First-principles data

PET-MAD-S 1.6 (machine-learned potential) run on Cs4AuI2Cl in P-1 finished: G_VRH = 5.15 GPa, VRH-averaged elastic modulus E = 13.24 GPa, VRH Poisson's ratio = 0.286, aggregate compressional wave velocity V_P = 2.051 km s⁻¹, transverse sound velocity v_t of the polycrystalline aggregate = 1.122 km s⁻¹, Debye temperature derived from elastic moduli = 99.99 K
BEEF-vdW run on IrCo2AgAl4 in C2 finished: near-Fermi-level density of states (DOS, window half-width ≈ 0.4 eV) = 0.480 states/eV per atom
DFT (PBEsol) run on YGeNO2 in I212121 finished: calculated band gap E_g = 0.85 eV
PET-OMAD-S (machine-learned potential) run on Ba3In2O6 in I4/mmm, uniaxial strain ε = +1.5% along [100] finished: ΔE vs. the undeformed cell = 0.823 meV atom⁻¹, σ (uniaxial, tension positive) = 1.054 GPa
DFT (PBEsol) run on VMoNi4 in Pmmn finished: V/N = 11.4 A^3/atom
DFT (r2SCAN) run on ordered Mg0.25Cd0.25Zn0.5S in I-42m, (001)-plane biaxial strain: +2.25% finished: hole eff. mass (directional harmonic avg.) = 0.559 m₀, ΔE vs. the undeformed cell = 4.470 meV atom⁻¹, mean in-plane stress σ_∥ (positive = tensile) = 1.461 GPa
GLLB-SC run on Ca4GeTe2S3 in C2, uniaxial strain ε = -2.4% along [100] finished: calculated minimum direct band gap = 3.393 eV
AM05 run on AlPO2Se2 in P1 finished: hole eff. mass (directional harmonic avg.) = 1.113 m₀
DFT (r2SCAN) run on FeWP2 in P-6m2 finished: E_form = -0.29 eV per atom
hybrid DFT (HSE06) run on RuGa2 in Fddd, (001)-plane biaxial strain: -0.5% finished: V/N = 13.9 A^3/atom
DFT-LDA run on RbKZrCl6 in I-4 (remark: doubtful) finished: electron effective mass = 2.17 m₀
r2SCAN+rVV10 run on C10O10Tc2 in C2/c finished: V/N = 15.4 A^3/atom
WC run on InHBr2 in I4/mcm finished: calculated minimum direct band gap = 1.107 eV
DFT (r2SCAN) run on La2Rh2PdSi3 in Amm2 finished: E_form = -1.11 eV per atom
r2SCAN+D3(BJ) run on 1T-tantalum(IV) telluride in P-3m1 finished: V/N = 27.2 A^3/atom [experiment: TaTe2 (C2/m): volume = 26.32 Å³/atom (diffraction)]
DFT (r2SCAN) run on Pb3Se4 in C2/m finished: mass per unit volume = 7.308 g/cm³, mean distance to the closest neighbouring atom = 2.907 Å, length of lattice vector a = 15.52 Å, lattice parameter b = 4.190 Å, c-axis length = 7.240 Å, angle β between the conventional lattice vectors a and c = 115.2 °
DFT (PBEsol) run on W5Te8 in C2/m finished: V/N = 23.3 A^3/atom
DFT (r2SCAN) run on RuAsS in P21, lattice parameters set to RuAsSe values (remark: doubtful) finished: hole eff. mass (directional harmonic avg.) = 1.786 m₀
rSCAN run on YAgCuSn in F-43m, lattice parameters set to YAgCuPb values finished: near-Fermi-level density of states (DOS, window half-width ≈ 0.2 eV) = 0.330 states/eV per atom
DFT (r2SCAN) run on Cs2PdSe2 in Immm finished: electron effective mass = 1.00 m₀
hybrid DFT (HSE06) run on Cs2YScTe4 in P-3m1 finished: bulk elastic modulus = 29 GPa
hybrid DFT (HSE06) run on BeZn2Se2Te in P3m1, +2.25% (10-10) biaxial strain, out-of-plane dimension fixed finished: calculated minimum direct band gap = 1.403 eV, hole eff. mass (directional harmonic avg.) = 0.338 m₀, ΔE vs. the undeformed cell = 9.880 meV atom⁻¹, mean in-plane stress σ_∥ (positive = tensile) = 3.037 GPa
DFT (r2SCAN) run on Mn4SnSe8 in R-3m, magnetic moments reversed on every other (10-10) plane finished: mass per unit volume = 5.176 g/cm³, mean distance to the closest neighbouring atom = 2.558 Å
DFT (r2SCAN) run on NiZn7 in Fm-3m, (111)-plane biaxial strain: -1.2% finished: near-Fermi-level density of states (DOS, window half-width ≈ 0.2 eV) = 0.238 states/eV per atom, ΔE vs. the undeformed cell = 3.094 meV atom⁻¹, mean in-plane stress σ_∥ (positive = tensile) = -2.915 GPa
r2SCAN+rVV10 run on carbon diselenide (CSe2) in Pa-3 finished: E_form = 1.60 eV per atom
DFT (PBEsol) run on Sc2ZnSnN4 in Pm (remark: doubtful) finished: static dielectric constant ε_0 = 13.8
DFT (r2SCAN) run on ScHfAu4Si2 in Amm2, (001)-plane biaxial strain: -2.4% finished: near-Fermi-level density of states (DOS, window half-width ≈ 0.2 eV) = 0.244 states/eV per atom, ΔE vs. the undeformed cell = 16.51 meV atom⁻¹, mean in-plane stress σ_∥ (positive = tensile) = -6.376 GPa
PET-OMat-S (machine-learned potential) run on Fe9Mo3Co2 in Amm2, at 10 GPa finished: V/N = 11.5 A^3/atom
MACE-MPA-0 (machine-learned potential) run on MgPt4PdSb in P4/mmm, (001)-plane biaxial strain: +0.75% finished: ΔE vs. the undeformed cell = 1.053 meV atom⁻¹, mean in-plane stress σ_∥ (positive = tensile) = 1.282 GPa
hybrid DFT (HSE06) run on cupric molybdate (CuMoO4) in P2/c finished: net magnetic moment μ = 0.17 μB per atom
DFT (PBEsol) run on stannite-type Cu2MnGeSe4 finished: minimum optical phonon frequency ω_min at the Γ point (imaginary modes negative) = 54.15 cm⁻¹
DFT-LDA run on HfV in Pm-3m, AFM ↑↑↓↓ (remark: doubtful) finished: relative energy (FM start = 0) = -30.00 meV per V atom